Computed values

| compound | symmetry | case | functional | remark | result | measured |
|---|---|---|---|---|---|---|
| CsCl-type PdMg | - | (001) biaxial strain, ε∥ = +2%, ε⊥ = 0 | GGA-PBEsol | doubtful | mean Fermi velocity 6.235 10⁵ m/s; energy relative to the unstrained cell 7.067 meV/atom | - |
| scheelite-type SrMoO4 | I41/a | - | GGA-PBE | - | energy of formation -2.57 eV per atom | formation enthalpy = -1548 kJ/mol (powder, 298.15 K, solution calorimetry) |
| AgYO₂ | P6₃/mmc, hexagonal | - | DFT-LDA | - | volume 15.7 Å³ per atom | - |
| RhO₂ | P4₂/mnm, tetragonal | (110)-plane biaxial strain: -3% | PET-MAD-S 1.6 (machine-learned potential) | - | volume 9.9 Å³ per atom | - |